Zr₃Ge₃N₈ (R3, No. 146), neutral Ge monovacancy (VGe), 28-atom cell by GGA-PBEsol => total spin magnetic moment of the cell 2.001 μ_B, largest local spin magnetic moment μ_spin 0.328 μ_B
(010)-oriented Fe₂Co surface (Fmmm, No. 69), 4.0 Å film by GGA-PBEsol => WF 4.9 eV
(0001)-oriented trigonal Te surface (P3₂21, No. 154), 4.0 Å film by GGA-PBE (remark: doubtful: it includes the strain energy of another functional's geometry) => γ_surf 0.5 J m-2
Li₂GeO₃ (Cmc2₁, No. 36) by optB86b-vdW (remark: doubtful: it includes the strain energy of another functional's geometry) => E_f -2.1 eV atom⁻¹
VCl₃, Mg substituting for vanadium (Mg_V) in a sheet, 25% Mg by r²SCAN (remark: doubtful) => DOS within ~0.4 eV of E_F 0.357 states/eV per atom, spin polarization around the Fermi energy 100 %
(11-20)-oriented rhombohedral BiAlO₃ surface (R3c, No. 161), 8.1 Å film by GGA-PBEsol => VBM depth below vacuum 5.2 eV
MgIn2TiN4 (P-6m2), (11-20) surface, 7.0 Å film by GGA-PBE => EA 3.8 eV
(110)-oriented cubic BN surface, 6.4 Å film by GGA-PBEsol => computed minimum direct energy gap 2.489 eV [experimental value: BN (hexagonal (layered), P63/mmc): smallest direct gap = 6.42 eV (film, 300 K, photocurrent excitation spectroscopy)]
(100)-oriented Mn₂Fe₂Co surface (C2/m, No. 12), 5.7 Å film by GGA-PBEsol => γ_surf 3.3 J m-2
cubic AlF₃, neutral F monovacancy (VF), 32-atom cell by GGA-PBEsol => average outward relaxation of the first-neighbor shell around the defect -0.026 Å, maximum change in position of a host atom 0.030 Å
Mg₄PdZn (C2/m, No. 12) by PET-OMat-S (machine-learned potential) => average volume per atom 19 Å³ per atom
ordered RbCl₀.₅I₀.₅ (P4/mmm, No. 123) by revPBE+D3(BJ) => bulk elastic modulus 16 GPa
(100)-oriented rock-salt GeTe surface, 6.0 Å film by RPBE => EA 3.4 eV [experimental value: GeTe (R3m): electron affinity = 4.2 eV (2e+20 carriers per cm³, from Al-Al2O3-GeTe junction, tunnelling)]
ordered Ge₀.₅Si₀.₅O₂ (P2₁, No. 4) by GGA-PBE => a-axis length 5.045 Å, unit cell dimension b 8.524 Å, lattice parameter c 5.156 Å, mass per unit volume 2.828 g/cc, mean nearest-neighbour distance 1.646 Å, conventional unit cell angle β 119.3 deg
ordered Na₀.₇₅Li₀.₂₅S (P-6m2, No. 187) by HSE06@PBE => computed band gap E_g 2.2 eV
SnO (Pmn2₁, No. 31), sheet, 2 layers by DFT-LDA => EA 3.4 eV [experimental value: SnO (P4/nmm): electron affinity = 3.8 eV (printed film about 4 nm thick, UPS)]